Simulation summary

C14 Laves phase Re$_2$Lu | r²SCAN | magnetic moment 0.00 μB/atom
hexagonal SnCuNb [No. 194], no spin | r²SCAN | mass density 8.95 g/cc | E$_{coh}$ per atom 4.51 eV/atom | electronic density of states at the Fermi level N(E$_F$) 1.00 per eV per atom
orthorhombic CuMn$_3$Li$_2$P$_3$ [No. 59] | r²SCAN | maximum atomic magnetic moment μ$_{max}$ 3.78 μB | μ$_{0M}$ 0.00 T | E(lowest non-FM order) − E(FM) -505 meV per magnetic atom
triclinic Zn$_3$Li$_6$P$_4$S$_{16}$ [No. 1] | r²SCAN | magnetic moment 0.00 μB/atom
monoclinic CuSe$_2$Br [No. 14] | HSEsol | calculated VBM–CBM gap 1.99 eV
orthorhombic MgEu$_3$ [No. 71] | GGA-PBEsol | f → unoccupied band transition energy within Hubbard-I 0.9 eV
cubic TlCs$_7$I$_8$ [No. 225], no spin | HSEsol | calculated VBM–CBM gap 4.64 eV
monoclinic Cr$_2$CsF$_6$ [No. 5] | r²SCAN+U | mass density 3.54 g/cc
monoclinic scandium arsenate [No. 14] | GGA-PBE | magnetic moment 0.00 μB/atom
LaMnOTe [P21/m] | r²SCAN+rVV10 | mean atomic volume 20.8 A^3/atom
orthorhombic RhMnO$_3$ [No. 33] | r²SCAN+U | E$_{form}$ -1.47 eV/atom
ordered ThBr₀.₅Cl₃.₅ [P1] | HSE | calculated VBM–CBM gap 5.12 eV
monoclinic VCr$_4$TlS$_8$ [No. 8] | r²SCAN | E$_{form}$ -1.04 eV/atom
triclinic Bi$_2$Si$_2$O$_7$ [No. 2] | r²SCAN | mass density 6.07 g/cc | formation energy with respect to competing phases 56 meV/atom | E$_{coh}$ per atom 5.31 eV/atom
tetragonal TiLaKO$_4$ [No. 129] | HSE | calculated minimum direct energy gap 4.25 eV; vs experiment: band gap 4.09 eV (powder)
TlNiCl3 [P63/mmc] | GGA-PBE | mean atomic volume 25.0 A^3/atom
MnScO3 [Cc] | r²SCAN+U+rVV10 | maximum atomic magnetic moment μ$_{max}$ 3.36 μB | μ$_{0M}$ 0.86 T | E(lowest non-FM order) − E(FM) 12 meV per magnetic atom; vs experiment: MnScO3 (hexagonal YMnO3 type, P63cm): ordered moment 4 μB (for Mn, approximate, neutron diffraction)
orthorhombic YNaRb$_4$O$_4$ [No. 18] | r²SCAN | magnetic moment 0.00 μB/atom
InAlN2 [I-42d], compare: mixture | DFT-LDA | volume in the local-density approximation 12.38 A^3/atom | energy of formation ΔE$_f$ (DFT-LDA) -0.901 eV/atom
rhombohedral WMnLiCl$_6$ [No. 146] | r²SCAN+U | E$_{form}$ -1.46 eV/atom
monoclinic sodium manganese dioxide [No. 8] | r²SCAN+U | maximum atomic magnetic moment μ$_{max}$ 3.32 μB | μ$_{0M}$ 0.00 T | E(lowest non-FM order) − E(FM) -50 meV per magnetic atom; vs experiment: NaMnO2 (C2/m): ordered moment 2.92 μB (for Mn, neutron powder diffraction)
monoclinic ordered Rb$_{0.75}$K$_{1.25}$Be$_2$O$_3$ [No. 6] | r²SCAN+rVV10 | mass density 2.89 g/cc | formation energy with respect to competing phases 9 meV/atom | E$_{coh}$ per atom 4.92 eV/atom
orthorhombic RhYGe$_2$ [No. 62] | r²SCAN | magnetic moment 0.00 μB/atom
LiAg2SbS3 [Cc] | HSE | calculated minimum direct energy gap 2.62 eV
orthorhombic PtMgSi [No. 62] | r²SCAN | mass density 8.58 g/cc | electronic density of states at the Fermi level N(E$_F$) 0.28 per eV per atom
rhombohedral Mn$_3$Ca$_2$O$_8$ [No. 166] | r²SCAN+rVV10 | E$_{form}$ -2.54 eV/atom
orthorhombic Hg$_2$K [No. 69] | r²SCAN | E$_{form}$ -0.29 eV/atom; vs experiment: Hg2K (Imma): formation enthalpy -20 kcal/mol (298 K)
cubic RuBa$_2$Cl$_6$ [No. 225] | GGA-PBE | E$_{form}$ -1.81 eV/atom
tetragonal ZnBaPH [No. 129] | HSE | calculated VBM–CBM gap 1.17 eV
hexagonal W$_3$V$_2$Si$_3$C [No. 193] | GGA-PBE | mass density 10.76 g/cc | formation energy with respect to competing phases 66 meV/atom | E$_{coh}$ per atom 6.69 eV/atom | electronic density of states at the Fermi level N(E$_F$) 0.90 per eV per atom
half-Heusler NbCoSb [F-43m] | r²SCAN | mass density 8.64 g/cc | E$_{coh}$ per atom 4.76 eV/atom | electronic density of states at the Fermi level N(E$_F$) 1.14 per eV per atom; vs experiment: density 8.866 g/cm³ (half-Heusler, polycrystal, from lattice constant, hot pressed at 1100 C, X-ray density)
tetragonal ZrPt$_2$F$_8$ [No. 97] | r²SCAN | shear modulus G 38 GPa | Young modulus 95 GPa